Calculated properties

At the r²SCAN+U level, thallium chromium tungsten oxide (TlCrWO₆) (P312, trigonal) shows a volume of 11.9 Å³ per atom. At the r2SCAN meta-GGA level, the Hf-Cr-Ir compound Hf₂Cr₃Ir (P6₃/mmc, hexagonal) shows a volume of 15.8 Å³ per atom. According to r²SCAN+rVV10, francium silver bismuth bromide (Fr₂AgBiBr₆) (Fm-3m, cubic) has a volume of 35.8 Å³ per atom. According to r2SCAN meta-GGA, Zn₃(HPO₄)(SeO₃)₂·H₂O (P-1, triclinic) has a volume of 11.6 Å³ per atom. When Zn3(HPO4)(SeO3)2·H2O (P-1) is measured, the volume is 11.59 Å³/atom (293 K, diffraction). According to r2SCAN meta-GGA, the Y-Sc-Fe compound YScFe₁₀ (Pmmm, orthorhombic) has a volume of 14.5 Å³ per atom. At the r2SCAN meta-GGA level, sodium lutetium chromium oxide (NaLuCr₂O₈) (I-4m2, tetragonal) shows a volume of 12.7 Å³ per atom. At the r²SCAN+U+rVV10 level, BaCrSn2Cl8 (P-1) shows a volume of 29.2 Å³ per atom. According to r2SCAN meta-GGA, barium plutonium nitride (Ba₄PuN₅) (I4, tetragonal) has a volume of 20.2 Å³ per atom.